Co2B (I4/mcm), (100) surface, 9.8 Å film / vdW-DF2 / DOS near E$_F$ (about ±0.2 eV) 1.188 states/eV per atom / near-E$_F$ spin polarization -56.99 % / maximum site-projected spin moment 1.361 Bohr magnetons
WAs2 (C2/m), Sn substituting for W, 25% Sn / LDA / DOS near E$_F$ (about ±0.4 eV) 0.420 states/eV per atom
Mg2Cd2Se3Te (R3m), Bi substituting for Te, 1 in 4 / DD-RSH-CAM (remark: doubtful: a missing or small moment may come from starting with too little spin, or none) / calculated largest gap near E$_F$ 0.346 eV / net spin magnetization integrated over the cell 0.000 Bohr magnetons / maximum site-projected spin moment 0.000 Bohr magnetons
Co$_7$Ti$_4$Ge$_6$ (No. 229), neutral cobalt vacancy (6-fold site), cell size N$_{atoms}$ = 34 / PBEsol / mean outward NN displacement Δr around the defect -0.050 angstrom / displacement d$_{max}$ of the most displaced host atom 0.050 angstrom
PtMgLiSb (No. 216), (110) surface, slab thickness = 4.6 Å / PBEsol / surface energy γ 0.73 J/m^2
Y$_2$BaS$_3$ (No. 164) / r²SCAN / DOS near E$_F$ (about ±0.4 eV) 0.371 states/eV per atom
AlB2-type hafnium diboride, cadmium-for-hafnium substitution, site fraction 1/8 / PBEsol / DOS near E$_F$ (about ±0.4 eV) 0.128 states/eV per atom
ordered Cd$_{0.75}$Hg$_{0.25}$O (No. 31), (010) surface, slab thickness = 12.7 Å / MACE-MPA-0 (machine-learned potential) / surface energy γ 0.51 J/m^2
Au$_2$Pd$_8$Te (No. 12) / PET-MAD-S 1.6 (machine-learned potential) / shear modulus (VRH average) 34.28 GPa / isotropic Young's modulus in the Voigt–Reuss–Hill (VRH) scheme 95.53 GPa / ν$_{VRH}$ 0.393 / longitudinal sound velocity v$_l$ (polycrystalline) 3.876 km s⁻¹ / transverse acoustic velocity v$_T$ in polycrystalline form 1.625 km s⁻¹ / elastic-constant Debye temperature T$_D$ 217.3 K
In$_5$NiPd$_6$ (No. 71) / r2SCAN+rVV10 / DOS near E$_F$ (about ±0.4 eV) 0.490 states/eV per atom
GaZnMg (No. 187), silver-for-zinc substitution, site fraction 1/12 / HSE06 / DOS near E$_F$ (about ±0.4 eV) 0.269 states/eV per atom
ordered In$_{0.6}$Ga$_{0.4}$Te (No. 139) / r²SCAN / DOS near E$_F$ (about ±0.2 eV) 0.409 states/eV per atom
InRhZrMg (No. 216), (110) surface, slab thickness = 7.0 Å / PBEsol / vacuum work function 3.90 eV
CrMo$_3$Ta$_2$C$_6$ (No. 156), silicon-for-carbon substitution (site 1 of 6), site fraction 1/24 / HISS / DOS near E$_F$ (about ±0.4 eV) 0.320 states/eV per atom
Mg3AuAg2, (101) film, about 9 Å thick ({310} on the underlying cubic axes) / HSE06 / DOS near E$_F$ (about ±0.2 eV) 0.318 states/eV per atom
SrCu (R-3m), (11-20) surface, 8.5 Å film / r²SCAN (remark: doubtful) / DOS near E$_F$ (about ±0.2 eV) 0.481 states/eV per atom
ruthenium monoboride (No. 71), (010) surface, slab thickness = 4.9 Å / PBEsol / DOS near E$_F$ (about ±0.2 eV) 0.715 states/eV per atom
Cu$_3$As$_2$O$_8$ (No. 2), molybdenum-for-arsenic substitution, site fraction 1/4 / B3LYP (remark: not the ground state; doubtful) / calculated largest gap near E$_F$ 1.160 eV / calculated occupied-unoccupied gap 1.160 eV
Ga$_3$Sc$_5$ (No. 12), lutetium-for-scandium substitution (site 3 of 4), site fraction 1/20 / BLYP / DOS near E$_F$ (about ±0.4 eV) 0.962 states/eV per atom
Al$_4$RhY$_2$Ge$_2$ (No. 139), (100) surface, slab thickness = 4.2 Å / N12 (remark: doubtful: it includes the strain energy of another functional's geometry) / surface energy γ 1.55 J/m^2
Ba2OsInO6 (Fm-3m), La substituting for Ba, 1 in 8 / HSE06 (remark: not the ground state) / ΔE$_{sub}$ -1.00 eV
Fe$_2$YGeP (No. 107), neutral iron on the phosphorus site, cell size N$_{atoms}$ = 25 / LDA+SOC / DOS near E$_F$ (about ±0.4 eV) 0.908 states/eV per atom / net spin magnetization integrated over the cell 3.83 Bohr magnetons / maximum site-projected spin moment 1.576 Bohr magnetons / magnitude of the largest atomic orbital magnetic moment 0.036 Bohr magnetons
TaWAs$_3$ (No. 12) / r²SCAN / formation enthalpy -0.25 eV/atom
Sn$_2$Au$_3$Pd$_2$ (No. 12), (100) surface, slab thickness = 4.6 Å / r2SCAN+SOC / vacuum work function 4.51 eV
Nb$_2$TiB$_2$ (No. 127), (100) surface, slab thickness = 12.2 Å / PBEsol / surface energy γ 3.38 J/m^2
Ca2Pt3InGa4 (C222), Ge substituting for Ga (site 1 of 3), 1 in 12 / optB88-vdW (remark: doubtful: it includes the strain energy of another functional's geometry) / ΔE$_{sub}$ 0.44 eV
InZnAg$_2$ (No. 139) / r²SCAN / unit-cell edge length a 4.155 angstrom / c lattice constant 8.248 angstrom / ρ 9.235 g cm⁻³ / mean nearest-neighbour (NN) spacing 2.927 angstrom / minimum nearest-neighbour distance 2.927 angstrom
monoclinic yttrium orthoniobate, ruthenium-for-yttrium substitution, site fraction 1/4 / r²SCAN / calculated largest gap near E$_F$ 1.223 eV / calculated occupied-unoccupied gap 1.223 eV [measured: undoped YNbO4 (C2/c): band gap = 4.4 eV (transmittance)]
Mo$_3$NbS$_8$, neutral molybdenum vacancy (site 3 of 3) in a sheet, 36-atom host supercell, chemical potentials taken from the elemental phases / PBEsol / ΔE$_f$ 6.87 eV
BiAlO$_4$ (No. 65), (100) surface, slab thickness = 6.5 Å / vdW-DF3-opt2 / ionisation energy 7.43 eV
Pb2HgS2I2 (C2/m), neutral Pb-on-Hg antisite, 35-atom cell / HSEsol / calculated largest gap near E$_F$ 2.470 eV / calculated occupied-unoccupied gap 2.470 eV
Cs$_2$PoCl$_2$Br$_4$ (No. 139) / SCAN+rVV10 (remark: doubtful: it includes the strain energy of another functional's geometry) / formation enthalpy -1.52 eV/atom